According to HSE06 hybrid DFT, CsCl-type KI has a calculated bandgap energy of 4.4 eV. When KI (Fm-3m) is measured, the optical gap is 5.8 eV (lowest absorption peak).
At the r2SCAN meta-GGA level, Sn$_2$Ga$_4$Mn$_6$Ca (space group Amm2, No. 38) shows an average volume per atom of 17 Å3/atom.
According to DD-r2SCANH with spin-orbit coupling, ZnSO$_4$ (space group P$\bar{4}$3n, No. 218) has a calculated bandgap energy of 10.3 eV.
At the r2SCAN+U level, TaCrMn$_2$O$_6$ (space group R3, No. 146) shows a theoretical density of 6.48 g/cm³.
At the r2SCAN meta-GGA level, PdCo$_2$Fe (space group Fm$\bar{3}$m, No. 225) shows an E$_f$ of 0.0 eV atom⁻¹.
According to r2SCAN meta-GGA, Na$_5$P$_3$O$_{10}$ (space group C2/c, No. 15) has a modulus of rigidity (G) of 24.2 GPa and a modulus of elasticity of 62 GPa.
According to r2SCAN+rVV10, Cs8Co2S5Br3 (space group Cm) (remark: the magnetic order is undecided) has a largest local moment of 2.30 μB, a μ_0M_s of 0.00 T and an energy change from FM to the most stable non-FM ordering of -85 meV per magnetic atom.
At the DD-r2SCANH with spin-orbit coupling level, BiSeBr (space group Pnma, No. 62) shows a calculated bandgap energy of 1.7 eV. Measurements on BiSeBr (Pnma) find an optical gap of 1.54 eV (light polarised E perpendicular to c).
At the HSE06 hybrid DFT level, Mg2InSbN4 (space group Pmn21) shows a calculated bandgap energy of 2.2 eV.
According to r2SCAN meta-GGA, BiNi$_9$ (space group P4/mmm, No. 123) has an E$_f$ of 0.0 eV atom⁻¹.
At the r2SCAN meta-GGA level, InAlCm2O6 (space group P21/c) shows a theoretical density of 10.03 g/cm³ and a crystal binding energy relative to isolated atoms of 6.11 eV atom⁻¹.
At the r2SCANh level, Na2HgO2 (space group Fddd) shows a magnetization M of 0.0 μ_B/atom.
According to r2SCAN meta-GGA, CdLaSbO (space group P4/nmm, No. 129) has a magnetization M of 0.0 μ_B/atom.
At the HSE06 hybrid DFT level, MgLiKSi (space group F$\bar{4}$3m, No. 216) shows a calculated bandgap energy of 0.3 eV.
At the r2SCAN+rVV10 level, GaOF (space group Pmmn, No. 59) shows an E$_f$ of -2.4 eV atom⁻¹.
According to r2SCAN+U, Co$_3$SCl$_4$ (space group I2$_1$2$_1$2$_1$, No. 24) has a calculated minimum direct energy gap of 2.96 eV.